Computed values

At the r²SCAN level, a substitutional Sb impurity at the Sn site (Sb_{Sn}) in rhombohedral SnC in R-3m (1 in 14) shows an a-axis lattice constant of 3.553 angstrom, a lattice constant c of 18.35 angstrom, an average distance from the impurity site to the 3 nearest atoms of 2.232 angstrom and a relative change in volume per atom of 0.225 %.
At the r²SCAN level, Y2HfIr3 in P4/mmm shows an a-axis lattice constant of 3.258 angstrom and a lattice constant c of 10.79 angstrom.
According to r²SCAN, As at a substitutional site (As_{Fe}) in hcp Fe (1 in 36) has an a-axis lattice constant of 2.536 angstrom, a lattice constant c of 4.393 angstrom, an average distance from the impurity site to the 12 nearest atoms of 2.604 angstrom and a relative change in volume per atom of 24.03 %.
According to HSE, a substitutional I impurity at the Se site (I_{Se}) in tetragonal GaAuSe2 in P4_2/m (1 in 16) has an a-axis lattice constant of 6.520 angstrom, a lattice constant c of 6.463 angstrom, an average distance from the impurity site to the 3 nearest atoms of 2.820 angstrom and a relative change in volume per atom of 0.571 %.
At the r²SCAN level, a substitutional Sn impurity at the In site (Sn_{In}) (site 1 of 7) in rhombohedral In7P4As3 in R3m (1 in 21) shows an a-axis lattice constant of 4.255 angstrom, a lattice constant c of 72.67 angstrom, an average distance from the impurity site to the 4 nearest atoms of 2.631 angstrom and a relative change in volume per atom of 0.859 %.
According to r²SCAN, a substitutional Zn impurity at the Sc site (Zn_{Sc}) (site 1 of 3) in monoclinic Sc3InO6 in Cm (11.1% Zn) has an a-axis lattice constant of 11.84 angstrom, a cell parameter along the b axis of 3.199 angstrom, a lattice constant c of 6.843 angstrom, an average distance from the impurity site to the 6 nearest atoms of 2.185 angstrom and a relative change in volume per atom of -0.258 %.
According to r²SCAN, monoclinic MnCuSrTe3 in P2_1/m has an a-axis lattice constant of 8.812 angstrom, a cell parameter along the b axis of 4.195 angstrom, a lattice constant c of 9.400 angstrom, a D_calc of 5.803 g cm⁻³, a mean nearest-neighbour (NN) spacing of 2.810 angstrom and a conventional unit cell angle β of 104.1 degrees.
According to HSE, a substitutional F impurity at the N site (F_{N}) (site 2 of 2) in orthorhombic MgSiN2 (1 in 16) has an a-axis lattice constant of 5.250 angstrom, a cell parameter along the b axis of 6.472 angstrom, a lattice constant c of 5.045 angstrom, an average distance from the impurity site to the 2 nearest atoms of 1.874 angstrom and a relative change in volume per atom of 1.303 %.
According to GGA-PBEsol, tetragonal GaNi6Mn in P4/mmm has an a-axis lattice constant of 3.524 angstrom and a lattice constant c of 6.990 angstrom.
According to r²SCAN, a substitutional Br impurity at the F site (Br_{F}) (site 1 of 2) in tetragonal TaAgF6 in P4_2/mcm (1 in 24) has an a-axis lattice constant of 5.114 angstrom, a lattice constant c of 9.237 angstrom, a mean distance between the dopant and the closest atom of 2.531 angstrom and a relative change in volume per atom of 3.278 %.
At the r²SCAN level, tetragonal GaRu2Sc3 in P4/mmm shows an a-axis lattice constant of 3.264 angstrom, a lattice constant c of 9.692 angstrom, a D_calc of 6.539 g cm⁻³, a mean nearest-neighbour (NN) spacing of 2.775 angstrom and a shortest interatomic distance of 2.731 angstrom.
According to r²SCAN, orthorhombic AgKCO3 in Ibca has an a-axis lattice constant of 5.685 angstrom, a cell parameter along the b axis of 5.882 angstrom and a lattice constant c of 20.58 angstrom. Measurements on it find a = 5.775, b = 5.944, c = 20.389 Å (293 K, diffraction, on the paper's own axes).